Calculated properties

Within HSE06, Nb₆MoSn in Pm3̄, no. 200 is found to have a DOS near E_F (about ±0.4 eV) of 0.556 states/eV per atom.
Within r2SCAN+SOC, a neutral Ge-site vacancy (next to 6 Pt and 2 Si) in Pt₇PdGe₂Si₆ in Pm, no. 6 (32-atom supercell) is found to have a DOS near E_F (about ±0.4 eV) of 0.243 states/eV per atom.
Neutral Al on the Ga site (site 2 of 2) in ordered IrGa₀.₇₅Al₀.₂₅ in P4/mmm, no. 123 (32-atom supercell) was studied in r2SCAN, where its DOS near E_F (about ±0.4 eV) equals 0.289 states/eV per atom.
Cu₃Nb₂O₈ in P1̄, no. 2 was studied in PBEsol (remark: not the ground state; doubtful: the moment doesn't fit the electron count, so bands are partly filled on this k-mesh), where its DOS near E_F (about ±0.4 eV) equals 0.296 states/eV per atom, its spin polarisation near the Fermi level equals -8.30 % and its largest on-site spin moment equals 0.541 μ_B. Experiment gives it an ordered moment of 0.69 μB (triclinic, polar helicoidal magnetic phase, powder, for Cu, 1.6 K).
Within LDA, a Si-for-As substitution (site 1 of 3) in Y₂IrNi₃As₄ in P4̄m2, no. 115 (1 in every 16 substituted) is found to have a DOS near E_F (about ±0.4 eV) of 0.504 states/eV per atom.
Within HISS, rock salt ZrN in Fm3̄m, no. 225 is found to have a DOS near E_F (about ±0.4 eV) of 0.269 states/eV per atom.
tetragonal GeP in I4mm was studied in HSE06, where its DOS near E_F (about ±0.4 eV) equals 0.215 states/eV per atom.
A Re-for-Co substitution in B2 CoFe in Pm3̄m, no. 221 (1 in every 16 substituted) was studied in PBEsol, where its DOS near E_F (about ±0.4 eV) equals 0.954 states/eV per atom, its spin polarisation near the Fermi level equals -52.79 %, its M_tot per cell equals 68.85 μ_B and its largest on-site spin moment equals 2.778 μ_B.
A Zr-for-Nb substitution (site 2 of 2) in Ta₂Nb₃CN₄ in P6̄m2, no. 187 (1 in every 12 substituted) was studied in LDA, where its DOS near E_F (about ±0.4 eV) equals 0.369 states/eV per atom.
A Cr-for-Mn substitution in L21 MnCo₂Ge (with 25% chromium) was studied in HSE06, where its DOS near E_F (about ±0.4 eV) equals 0.301 states/eV per atom, its spin polarisation near the Fermi level equals 25.94 %, its M_tot per cell equals 19.26 μ_B and its largest on-site spin moment equals 3.557 μ_B.
Within HSE06, a neutral Zr-on-Zn antisite (next to 4 Al, 4 Zn and 4 Zr) in Zr2Zn3Al3 in Pmmm (32-atom cell) is found to have a DOS near E_F (about ±0.4 eV) of 0.295 states/eV per atom.
Ir₃Ge in I4/mcm, no. 140 was studied in rMS-RPBEl, where its DOS near E_F (about ±0.4 eV) equals 0.613 states/eV per atom.
Within HISS, a neutral Y-site vacancy (12-fold site) in Y₅Zn₂Bi in I4/mcm, no. 140 (32-atom supercell) is found to have a DOS near E_F (about ±0.4 eV) of 0.516 states/eV per atom.
Within r2SCAN, Cu₆GaO₈ in I4/mmm, no. 139 is found to have a DOS near E_F (about ±0.4 eV) of 0.430 states/eV per atom.
A neutral Te-site vacancy (next to 2 La and 4 Sr) in SrLa₄Te₅ in I4/mmm, no. 139 (30-atom supercell) was studied in N12, where its DOS near E_F (about ±0.4 eV) equals 1.143 states/eV per atom.
Within HSE06, Se substituting for Br in Cs2MoBr6 in Fm-3m (1 in 24) is found to have a DOS near E_F (about ±0.4 eV) of 0.007 states/eV per atom, a M_tot per cell of 7 μ_B and a largest on-site spin moment of 1.631 μ_B.
Within LDA, Au₂Ag in Pnma, no. 62 is found to have a DOS near E_F (about ±0.4 eV) of 0.269 states/eV per atom.
Within r2SCAN+D3(BJ), neutral Te on the S site (site 2 of 7) in W₃VS₇Te in P3m1, no. 156 (36-atom supercell) is found to have a DOS near E_F (about ±0.4 eV) of 0.118 states/eV per atom, a spin polarisation near the Fermi level of -51.37 %, a M_tot per cell of 2.998 μ_B and a largest on-site spin moment of 0.897 μ_B.
V substituting for Mn in TaMnCo2 in Fm-3m (1 in 8) was studied in PBEsol, where its DOS near E_F (about ±0.4 eV) equals 0.833 states/eV per atom, its spin polarisation near the Fermi level equals 20.88 %, its M_tot per cell equals 43.69 μ_B and its largest on-site spin moment equals 3.322 μ_B.
Within TM, a Cd-for-Mo substitution in β-MoB₂ in R3̄m, no. 166 (1 in every 8 substituted) is found to have a DOS near E_F (about ±0.4 eV) of 0.255 states/eV per atom.
A neutral Cu-site vacancy in CuTiZrS₄ in Imma, no. 74 (28-atom supercell) was studied in r2SCAN+D3(BJ)-ATM, where its DOS near E_F (about ±0.4 eV) equals 0.433 states/eV per atom.
InBi in P4/nmm, no. 129 was studied in LDA, where its DOS near E_F (about ±0.4 eV) equals 0.361 states/eV per atom.
Within HSE06, Mn₂FeCo₅B₄ in Cm, no. 8 is found to have a DOS near E_F (about ±0.4 eV) of 0.211 states/eV per atom, a spin polarisation near the Fermi level of -18.09 % and a largest on-site spin moment of 3.178 μ_B.
Within r2SCAN, a Lu-for-Ba substitution in Ba₂CdReO₆ in Fm3̄m, no. 225 (1 in every 8 substituted) is found to have a DOS near E_F (about ±0.4 eV) of 0.333 states/eV per atom, a spin polarisation near the Fermi level of 96.25 %, a M_tot per cell of 5 μ_B and a largest on-site spin moment of 0.675 μ_B.